{"formula": "Al₆Zr₃Hf₃C₁₀", "sg": "P-3m1", "case": "-3% uniaxial strain parallel to [0001]", "xc": "PET-OMAD-S (machine-learned potential)", "atomic volume [Å3/atom]": 12}
{"formula": "SiS₂ (silicon disulfide)", "sg": "P2₁/c", "case": "(100)-plane biaxial strain: +0.5%", "xc": "revPBE+D3(BJ)", "atomic volume [Å3/atom]": 21, "measured": "unstrained SiS2 (I-42d): volume = 21.34 Å³/atom (diffraction)"}
{"formula": "Mg₃CdO₄", "sg": "P-4m2", "xc": "r2SCAN", "remark": "doubtful", "atomic volume [Å3/atom]": 13}
{"formula": "Ga₂BaAs₂", "sg": "P2₁/c", "case": "(010)-plane biaxial strain: -3%", "xc": "PET-OMAD-S (machine-learned potential)", "atomic volume [Å3/atom]": 24, "measured": "unstrained Ga2BaAs2 (P21/c): volume = 25.62 Å³/atom (200 K, diffraction)"}
{"formula": "YAlO₃ (yttrium orthoaluminate)", "sg": "R-3c", "case": "(0001)-plane biaxial strain: +0.5%", "xc": "PBEsol", "atomic volume [Å3/atom]": 10, "measured": "unstrained YAlO3 (P63/mmc): volume = 12.34 Å³/atom (diffraction)"}
{"formula": "AgCuCl₂", "sg": "P-4m2", "xc": "SevenNet-0+D3(BJ) (machine-learned potential)", "atomic volume [Å3/atom]": 22}
{"formula": "Y₂GaInN₄", "sg": "P-42m", "xc": "PBE", "atomic volume [Å3/atom]": 16}
{"formula": "HfZrO₄ (HZO)", "sg": "P2₁/m", "case": "(001)-plane biaxial strain: -2%", "xc": "PBEsol", "atomic volume [Å3/atom]": 11}
{"formula": "orthorhombic nickel monosilicide", "sg": "Pnma", "case": "pressure: 5 GPa", "xc": "PET-MAD-S 1.6 (machine-learned potential)", "atomic volume [Å3/atom]": 12, "measured": "NiSi (Pnma) at ambient pressure: volume = 12.10 Å³/atom (diffraction)"}
{"formula": "TiSiO4", "sg": "C2", "xc": "PBEsol", "atomic volume [Å3/atom]": 19}
{"formula": "LuNbO₄ (lutetium niobate)", "sg": "P-4m2", "xc": "PBE", "atomic volume [Å3/atom]": 11}
{"formula": "AlGa₃N₃As", "sg": "P3m1", "xc": "PET-OMAD-S (machine-learned potential)", "atomic volume [Å3/atom]": 14}
{"formula": "GaCa₃", "sg": "Fm-3m", "case": "pressure: 6 GPa", "xc": "r2SCAN", "atomic volume [Å3/atom]": 26}
{"formula": "Na₃SbS₃ (sodium thioantimonite)", "sg": "R3c", "xc": "PBEsol", "atomic volume [Å3/atom]": 22}
{"formula": "GeMg2Se3", "sg": "P-3m1", "xc": "PBE", "atomic volume [Å3/atom]": 22}
{"formula": "CoNiTe2", "sg": "P-3m1", "case": "+1% uniaxial strain along [0001]", "xc": "SevenNet-l3i5 (machine-learned potential)", "atomic volume [Å3/atom]": 18}
{"formula": "MgY₂Se₄", "sg": "P3m1", "case": "pressure: 1.5 GPa", "xc": "MACE-MPA-0 (machine-learned potential)", "atomic volume [Å3/atom]": 33}
{"formula": "rutile vanadium dioxide", "sg": "P4₂/mnm", "xc": "CHGNet 0.3.0 (machine-learned potential)", "remark": "doubtful: it relaxed to a cell whose proportions differ from the given one's by over 8%", "atomic volume [Å3/atom]": 10, "measured": "volume = 9.77 Å³/atom (diffraction)"}
{"formula": "MoNbTi₂S₈", "sg": "C2/m", "xc": "GFN1-xTB (tight binding)", "atomic volume [Å3/atom]": 17}
{"formula": "Hg₂SSe", "sg": "Amm2", "case": "pressure: 1 GPa", "xc": "rVV10", "atomic volume [Å3/atom]": 24}
{"formula": "Co₂FeWP₂", "sg": "Pmc2₁", "xc": "MACE-MPA-0 (machine-learned potential)", "atomic volume [Å3/atom]": 11}
{"formula": "orthorhombic perovskite BTO", "case": "pressure: 9 GPa", "xc": "PBE", "atomic volume [Å3/atom]": 13, "measured": "BaTiO3 (Amm2) at ambient pressure: volume = 12.85 Å³/atom (diffraction)"}
{"formula": "Ag2TaNbO6", "sg": "R-3", "case": "+1% uniaxial strain along [0001]", "xc": "PET-MAD-S 1.6 (machine-learned potential)", "atomic volume [Å3/atom]": 12}
{"formula": "GaIn₂P₃", "sg": "Imm2", "xc": "PBEsol", "atomic volume [Å3/atom]": 24}
{"formula": "FeTaO₄ (iron(III) tantalate)", "sg": "F222", "xc": "PET-OMat-S (machine-learned potential)", "atomic volume [Å3/atom]": 13}
{"formula": "Al₃Cd₅", "sg": "Amm2", "case": "(001)-plane biaxial strain: -0.5%", "xc": "PET-OMat-S (machine-learned potential)", "remark": "doubtful", "atomic volume [Å3/atom]": 21}
{"formula": "InScO₃", "sg": "R32", "case": "(0001)-plane biaxial strain: +2%", "xc": "PBEsol", "atomic volume [Å3/atom]": 12}
{"formula": "GaAlN2", "sg": "P3m1", "case": "+1% uniaxial strain along [0001]", "xc": "MS2", "atomic volume [Å3/atom]": 11}
{"formula": "delafossite TaAgN₂", "case": "(0001)-plane biaxial strain: +2%", "xc": "r2SCAN", "atomic volume [Å3/atom]": 14}
{"formula": "pre-perovskite PTO", "case": "+1% uniaxial strain parallel to [110]", "xc": "MACE-MPA-0 (machine-learned potential)", "atomic volume [Å3/atom]": 16, "measured": "unstrained PbTiO3 (I4/m): volume = 14.65 Å³/atom (293 K, diffraction)"}
{"formula": "Zn₂MgO₃", "sg": "Cm", "case": "(100)-plane biaxial strain: +1.2%", "xc": "MACE-MPA-0 (machine-learned potential)", "atomic volume [Å3/atom]": 12}
{"formula": "YTaO₄ (yttrium tantalate)", "sg": "P-4m2", "case": "pressure: 16 GPa", "xc": "PBE", "atomic volume [Å3/atom]": 11, "measured": "YTaO4 (P2/c) at ambient pressure: volume = 12.21 Å³/atom (diffraction)"}